Sn4As7N (R3) by vdW-DF-cx => computed Eg 0.0 eV
MgCs2H4 (I4/mmm) by DFT-PBEsol => lattice parameter a 4.231 Å, c 14.59 Å, ρ 3.741 g/cc, average distance from each atom to its closest neighbor 2.294 Å; vs observed: a = 4.326, c = 14.76 Å (X-ray and neutron powder diffraction at ambient conditions)
InZnZrHf (I4/mmm) by r2SCAN+D3(BJ)-ATM => DOS near EF (about ±0.2 eV) 0.780 states/eV per atom
RuPtCuAl3 (Amm2) by DFT-r2SCAN => ΔEf -0.6 eV per atom
CuAu-ordered copper aluminium diselenide by r2SCAN+rVV10 => ΔEf -0.6 eV per atom
ZnPtCoZr (F-43m) by DFT-PBEsol => Debye temperature from elastic constants 268.8 K
BaScZn4 (Pmmm) by DFT (LDA) => ΔEf -0.2 eV per atom
Pd2ZrO6 (P-31m), uniaxial [1-100] strain of -0.5% by DFT-PBEsol (remark: doubtful) => static k value 23
KPbSeI (R3m) by PET-MAD-S 1.6 (machine-learned potential) (remark: without LO-TO splitting) => highest Γ-point phonon frequency 136 cm^-1
AgHg2GaTe4 (I-42m), -2.4% biaxial strain in the (001) plane by PET-OMAD-S+D3(BJ) (machine-learned potential) (remark: without LO-TO splitting) => highest Γ-point phonon frequency 206 cm^-1
CsKH2 (R3m) by DFT-r2SCAN => hole effective mass (harmonic mean over directions) 0.940 mₑ
Bi3Ba2 (Immm), (001) plane strained biaxially by +1% by DFT (LDA) => computed Eg 0.0 eV; vs observed: unstrained Bi3Ba2 (Immm): band gap = 0 eV (a metal, no gap)
SrN6 (Fddd), at 2.5 GPa by DFT-PBEsol => minimum optical phonon frequency ω_min at the Γ point (imaginary modes negative) 38.38 cm^-1
Ba2IrCu (R3m) by DFT (LDA) (remark: doubtful) => average Fermi velocity 2.884 10⁵ m/s
AuCNS (R3m) by PET-MAD-S 1.6 (machine-learned potential) => ΔEf 0.4 eV per atom
MoNb4Ta (Cmmm), +2% [100] uniaxial strain, lateral dimensions fixed by r2SCAN+SOC => DOS near EF (about ±0.2 eV) 1.216 states/eV per atom
AgCaSi3 (I4mm) by WC => ΔEf -0.2 eV per atom
MoW2TaP4 (P3m1) by DFT-r2SCAN => cell volume per atom 15 A^3/atom
AlBP2 (P3m1), uniaxial [1-100] strain of +1% by DFT-PBEsol => minimum optical phonon frequency ω_min at the Γ point (imaginary modes negative) 119.1 cm^-1, lattice thermal conductivity at room temperature, averaged over x, y and z 51.92 W m-1 K-1, in-plane (⊥ c) lattice thermal conductivity at room temperature 54.25 W m-1 K-1, lattice thermal conductivity κL along c at room temperature 47.28 W m-1 K-1, isotropic average of the lattice thermal conductivity tensor at room temperature in the absence of isotopic disorder 52.63 W m-1 K-1
brookite (titania), strained +2.25% in shear between [100] and [001] by DFT-HSE06 => computed Eg 3.9 eV; vs observed: unstrained TiO2 (brookite, Pbca): band gap = 3.0 eV
ScY3S6 (Cm) by PET-OMAD-S+D3(BJ) (machine-learned potential) => K0 47 GPa
Mo2W2S7Se (P3m1) by PET-OMAD-S+D3(BJ) (machine-learned potential) => minimum optical phonon frequency ω_min at the Γ point (imaginary modes negative) 23.36 cm^-1
Zr2Pt3Al (R-3m) by DFT-HSE06 => ΔEf -1.1 eV per atom
Pb2Si3Ge5 (R3m), using the Sn2Si3Ge5 cell parameters by DFT-HSE06 => DOS near EF (about ±0.2 eV) 0.061 states/eV per atom
InNb4SiC2 (P-6m2), using the Nb4InGaC2 cell parameters by HISS => computed Eg 0.0 eV
BiLaRb2Te2S2 (P2/m) by CAM-B3LYP => computed Eg 4.8 eV
LaRa2PO6 (Fm-3m) by DFT-r2SCAN (remark: doubtful) => hole effective mass (harmonic mean over directions) 2.141 mₑ
Mg2Zn2S3Te (P3m1), at 2 GPa by PET-MAD-S 1.6 (machine-learned potential) => cell volume per atom 23 A^3/atom
triiron aluminide (Fm-3m) by HSE12s (remark: doubtful: the cells may be in different spin or electronic states, so their differences needn't come from the stated change) => minimum optical phonon frequency ω_min at the Γ point (imaginary modes negative) -515.9 cm^-1
Pt3O8 (R-3) by SevenNet-l3i5 (machine-learned potential) => cell volume per atom 11 A^3/atom
strontium hexafluorozirconate (Fm-3m) by DFT (LDA) => K0 60 GPa
orthorhombic CsSnBr3 (Pnma) by PET-OMat-S (machine-learned potential) (remark: without LO-TO splitting) => highest Γ-point phonon frequency 163 cm^-1